First-principles data

Q: What does DFT-r2SCAN give for Fe_Ti⁰ in FePt₂Ti [P4/mmm] (32-atom host supercell, chemical potentials taken from the elemental phases) (remark: doubtful)?
A: The formation energy is 1.5 eV.

Q: What does DFT-HSE06 give for a neutral O interstitial in BaTlO6I [P312] (27-atom cell, from the pure elements)?
A: The formation energy is 1.7 eV.

Task: estimate the r²SCAN+SOC result for the (100) AuCuSi₂Y surface [I4̄m2] (thickness t = 8.1 Å).
Answer: E_vac − EF 4.1 eV

Task: estimate the r²SCAN+rVV10 result for Ge_Zn⁰ (4-fold site) in GeO₈SnZn₄ [C2/m] (28-atom host supercell, chemical potentials taken from the elemental phases) (remark: doubtful: it includes the strain energy of another functional's geometry).
Answer: formation energy 2.6 eV

Task: estimate the DFT-r2SCAN result for In_Ba⁰ in BaCu₂InS₄ [I4̄2m] (32-atom host supercell, chemical potentials taken from the elemental phases).
Answer: formation energy 4.5 eV

Task: estimate the DFT-r2SCAN result for the (100) SbVZr surface [I4/mmm] (thickness t = 8.0 Å).
Answer: E_vac − EF 4.2 eV

Task: estimate the TM result for Sr_Mg in huanzalaite (magnesium tungsten oxide) (substitution level 1/4).
Answer: calculated maximum gap around the Fermi energy 3.588 eV and calculated occupied-unoccupied gap 3.588 eV
When undoped MgWO4 (wolframite, monoclinic, P2/c) is measured, the band gap is 4.06 eV.

Task: estimate the PET-OMat-S (machine-learned potential) result for MgIrRhAl [F-43m].
Answer: volume per atom 14 A^3/atom